Computed values

PBEsol+U gives tetragonal Ge₂ZrTiO₆ in I4mm a directional harmonic mean hole mass ⟨1/m_h*⟩⁻¹ of 0.722 m_e. LDA gives an atomically thin sheet of SnS (uniaxially strained by +1.6% along a shortest lattice vector) a ΔE vs. the undeformed cell of 0.900 meV/atom and a uniaxial stress (tension positive) of 0.457 N/m. EAM (force field) gives cubic Mo₆PtAl in Pm3̄ (+0.75% uniaxial strain parallel to [111]) an atomic volume of 16.3 Å^3/atom. MACE-MPA-0 (machine-learned potential) gives monoclinic Pt₂HgCoO₄ in P2/m (remark: without LO-TO splitting) a highest optical phonon frequency at Γ of 546 cm^-1. rSCAN gives monoclinic Nb₂W₂S₅TeSe₂ in Pm a density of states within about 0.4 eV of the Fermi energy of 0.317 states/eV per atom. rev-vdW-DF2 gives Hf2SSe3 in P3m1 (remark: without LO-TO splitting) a highest optical phonon frequency at Γ of 301 cm^-1. MACE-MPA-0 (machine-learned potential) gives orthorhombic HfTi₂VO₈ in Pmmm a softest optical mode frequency at q = 0 (negative if unstable) of -167.4 cm^-1. r2SCAN predicts that triclinic InAl₂Sb₃ in P1 has an a of 4.461 Å, a lattice parameter b of 7.708 Å, a c of 11.77 Å, a crystallographic density D_x of 4.730 g cm⁻³, an average nearest-neighbor distance of 2.694 Å and a shortest Sb–neighbor distance in the first coordination shell of 2.648 Å. GLLB-SC predicts that wurtzite GaP in P6₃mc (under biaxial strain of +0.8% in the (101̄0) plane) has an effective mass of electrons of 0.19 m_e. As measured, unstrained GaP (zincblende, F-43m) has an electron mass of 0.34 m_e. r2SCAN gives AgIn2 in I4/mmm (at 2 GPa) a density of states within about 0.2 eV of the Fermi energy of 0.401 states/eV per atom and a mean magnitude of the group velocity on the Fermi surface of 12.06 10⁵ m/s. PBEsol gives BiFeO3 in R3c (-1% biaxial strain in the (0001) plane) (remark: not the ground state) an atomic volume of 11.4 Å^3/atom. When unstrained BiFeO3 (R3c) is measured, the volume is 12.40 Å³/atom (10 K, diffraction). PW91 predicts that tetragonal ZrS₂ in P4₂/nmc has a calculated band gap of 0.82 eV. Experimentally, ZrS2 (phase not stated) has a band gap of 1.68 eV (single crystal, 298 K, indirect, E perpendicular to c, optical transmission). PBEsol predicts that an atomically thin sheet of WMoS₄ (in-plane uniaxial ε = -2%, ⊥ shortest lattice translation) has a calculated band gap of 1.80 eV. MACE-MPA-0 (machine-learned potential) predicts that orthorhombic HfWO₅ in Pmn2₁ has a softest optical mode frequency at q = 0 (negative if unstable) of 35.25 cm^-1. SevenNet-0 (machine-learned potential) predicts that rhombohedral GeSi₇C₈ in R3m has a softest optical mode frequency at q = 0 (negative if unstable) of 80.44 cm^-1. PBE gives orthorhombic Ru₇Ni₃ in Amm2 (under biaxial strain of +1.6% in the (100) plane) a density of states within about 0.2 eV of the Fermi energy of 1.227 states/eV per atom, a ΔE vs. the undeformed cell of 10.65 meV/atom and an average in-plane stress (tensile positive) of 8.062 GPa.